First-principles data

At the PBEsol level, Ti3IrSi4 (Pm) (-1.5% uniaxial strain along [100]) shows a DOS near E_F (about ±0.2 eV) of 0.604 states/eV per atom.
At the PET-MAD-S 1.6 (machine-learned potential) level, CsSnI₂Br perovskite (P4/mmm) (+1.5% uniaxial strain along [100]) (remark: without LO-TO splitting) shows a highest optical phonon frequency at Γ of 54 1/cm.
According to r²SCAN, tetragonal Mg₂NiSi₂O₇ (P4̄2₁m) has a magnetic moment per atom of 0.00 Bohr magnetons per atom.
At the PBEsol level, trigonal CaCd₂P₂ (P3̄m1) (-0.8% uniaxial strain along [11-20]) shows a mean atomic volume of 21.6 A^3/atom. In experiments on unstrained CaCd2P2 (P-3m1), the volume is 22.28 Å³/atom (diffraction).